When LiCa2NpO6 (P21/c, #14) (compare: mixture) is calculated with RPBE, the RPBE equilibrium volume is 14.20 A^3/atom and the RPBE enthalpy of formation ΔH_f at 0 K is -2.601 eV/atom.
When ZrIrBi (F-43m, #216) is calculated with r2SCAN+rVV10, the effective hole mass m_h* along the direction of largest mass is 0.55 m_e, the energy separation between the highest and second-highest valence bands at the VBM k-point is 0.00 eV, the minimum energy separation to the next conduction band for states near the CBM is 2.34 eV and the smallest energy separation to the next band among states near the valence band maximum is 0.00 eV.
When Na3LiBe2F8 (P21/c) is calculated with r2SCAN, the volume is 10.5 A^3/atom.
When BaHo2O4 (Pnma) is calculated with r2SCAN, at 300 K with vibrations, the vibrationally corrected r²SCAN volume at 300 K is 15.48 A^3/atom.
We ran r2SCAN+rVV10 on Ca4PdAs2 (Cmmm) and found that its calculated E_g is 0.00 eV.
We ran r2SCAN on SrMgCd2 (Fm-3m) and found that its theoretical density is 5.28 g/cm³, its ΔE vs. competing phases is 54 meV per atom, its cohesive energy is 1.65 eV/atom and its DOS(E_F) is 0.57 per eV per atom.
When CaRh2Sn (Fm-3m, #225) is calculated with PBEsol with the coupling to phonons, the Sommerfeld constant γ is 2.34 mJ/(mol K²).
When MoGeSi (I4mm, #107) is calculated with r2SCAN, the formation energy per atom is -0.25 eV/atom.
When chalcopyrite TlCuS2 is calculated with r2SCAN+rVV10, the volume is 21.9 A^3/atom. When it is measured, the volume is 21.87 Å³/atom (diffraction).
When Ag2ScInS4 (R-3m, #166) is calculated with r2SCAN+rVV10, the electron effective mass m* is 0.32 m_e.
When Li4CdAs2 (Pmm2) is calculated with r2SCAN+rVV10, the theoretical density is 4.05 g/cm³, the ΔE vs. competing phases is 26 meV per atom and the cohesive energy is 2.68 eV/atom.
We ran the Wannier-Mott model (on r2SCAN's masses and permittivity) on Ca3Sn2Se5 (R-3m, #166) and found that its Wannier exciton Bohr radius a_X is 30.3 Å and its exciton binding energy in the hydrogenic Wannier model is 0.026 eV.
We ran HSE06 on SnWO4 (P21/c) and found that its calculated E_g is 3.22 eV. When SnWO4 (β (cubic), P213) is measured, the band gap is 2.7 eV (direct, approximate).
When Li2Y2S3 (R-3m) is calculated with r2SCAN+rVV10, from the optical spectrum, the free-carrier plasma frequency ω_p is 3.14 eV.
We ran r2SCAN on CaPdH (P213) and found that its formation energy per atom is -0.43 eV/atom.
When monoclinic LiVO3 (C2/c) is calculated with r2SCAN, the volume is 11.6 A^3/atom.
We ran r2SCAN on CaGaGe (P-6m2) and found that its α_sol (flat surface) is 51 %, its plasmonic quality factor −ε_1/ε_2 at 555 nm is 0.00, its reflectance R at λ = 555 nm is 32 %, its daylight transmittance at a film thickness of 10 nm is 38 % and its reflectivity difference ΔR between polarisations at λ = 555 nm is 15 points.
When AcCrS3 (R-3c, #167) is calculated with r2SCAN+rVV10, the largest atomic magnetic moment is 2.71 μ_B, the saturation magnetization is 0.00 T and the magnetic energy difference ΔE = E_other − E_FM (lowest-energy other order) is -30 meV per magnetic atom.
When argentous oxide (Ag2O) (I41/amd, #141) is calculated with HSE06 with spin-orbit coupling, the E_g (HSE06+SOC) is 0.00 eV, the E_inv (HSE06, negative for inverted bands) is 1.73 eV and the topological gap (HSE06) is 0.00 eV.
We ran G0W0@r2SCAN on KNaB10C2 (P4/nmm, #129) and found that its lowest direct r2SCAN+G0W0 bandgap is 2.33 eV and its ΔE_g (direct minus fundamental, G0W0 from r²SCAN) is 0.08 eV.
We ran r2SCAN on lithium orthoantimonate (Li3SbO4) (C2/m, #12) and found that its calculated E_g is 3.47 eV.
We ran r2SCAN on Sr6GaGe (P-6, #174) and found that its volume is 38.5 A^3/atom.
We ran r2SCAN on double perovskite Ba2ScNbO6 and found that its static ε_r is 47.8. As measured, Ba2ScNbO6 (phase not stated) has a static permittivity of 35.7 (ceramic, microwave).
We ran r2SCAN+rVV10 on La2NiBi4 (Amm2, #38) (ISPIN = 1) and found that its theoretical density is 9.68 g/cm³, its cohesive energy is 4.03 eV/atom and its DOS(E_F) is 0.641 per eV per atom.
We ran r2SCAN+rVV10 on Ta2SiCS4 (P-3m1, #164) and found that its net spin moment is 0.00 Bohr magnetons per atom.
When Na2(NH2)Br (Cmm2, #35) is calculated with HSE06+D3, the calculated minimum direct band gap is 4.10 eV, the theoretical density is 2.70 g/cm³ and the ΔE vs. competing phases is 38 meV per atom.
When K4MgMoN4 (I222) is calculated with a learned potential, on a structure that the potential relaxed and DFT didn't, the volume after relaxation with a machine-learning interatomic potential instead of DFT is 18.37 A^3/atom, the MLFF formation energy E_form of the MLFF-optimised structure without DFT re-optimisation is -0.361 eV/atom and the energy relative to competing phases from a machine-learning potential, on a geometry optimized with the potential but not with DFT is 40 meV per atom.
When CsNbWO6 (Ima2, #46) is calculated with r2SCAN, for one domain at 0 K, the absolute c-axis piezoelectric strain coefficient d_33 is 28.9 pC/N.
When RbMgSF (Cmcm, #63) is calculated with r2SCAN+rVV10, the net spin moment is 0.00 Bohr magnetons per atom.
When sodium hydroselenide (NaHSe) (R3m, #160) is calculated with HSE06, the calculated minimum direct band gap is 3.60 eV.
We ran r2SCAN on NaAlSiO4 (I-4, #82) and found that its hydrostatic charge constant (d_h) is 0.0 pC/N, its max. piezoelectric shear coefficient d_shear is 27.6 pC/N and its maximum thickness-shear mode (TSM) coupling k² is 17.6 %.
We ran r2SCAN on orthorhombic dibarium silicate and found that its electronic dielectric constant is 3.35, its minimum optical phonon frequency at q = 0 is 48 1/cm and its highest Γ-point phonon frequency including LO–TO splitting is 979 1/cm.